PbBa₄Br₁₀ (I4/m) by PET-OMat-S (machine-learned potential) → volume 38.4 A^3/atom
Li₃SbS₄ (lithium thioantimonate) (I4/mmm), under an applied pressure of 3 GPa by SevenNet-l3i5 (machine-learned potential) → volume 16.9 A^3/atom
PdNb₈ (Fmmm) by DFT (r2SCAN) → volume 17.6 A^3/atom
Nb7Ru (Im-3m), +1.5% uniaxial strain along [001] by DFT (PBEsol) → volume 16.9 A^3/atom
PbSi₅Ge₆ (P3m1), under an applied pressure of 1 GPa by MACE-MPA-0 (machine-learned potential) → volume 23.0 A^3/atom
NbSeS (P-3m1), P-3m1 order with 12% unlike pairs by GFN1-xTB (tight binding) → volume 16.1 A^3/atom
FeS (iron(II) sulfide) (P6₃/mmc) by hybrid DFT (HSE06) → volume 13.1 A^3/atom [expt.: FeS (P-62c): volume 15.09 Å³/atom (diffraction)]
Re2MoTe6 (C2/m) by r2SCAN+rVV10 → volume 25.2 A^3/atom
Hg₃Mg₂BaO₆ (C2/m) by MACE-MPA-0 (machine-learned potential) → volume 16.9 A^3/atom
Y2Ni4In3 (P-3m1) by SevenNet-l3i5 (machine-learned potential) → volume 18.0 A^3/atom
ordered GaAs₀.₄Sb₀.₆ (R3m) by DFT (r2SCAN) → volume 26.4 A^3/atom
cubic indium germanate, under uniaxial strain of -1.2% in the [110] direction by DFT (r2SCAN) → volume 10.5 A^3/atom [expt.: unstrained In2Ge2O7 (C2/m): volume 12.54 Å³/atom (diffraction)]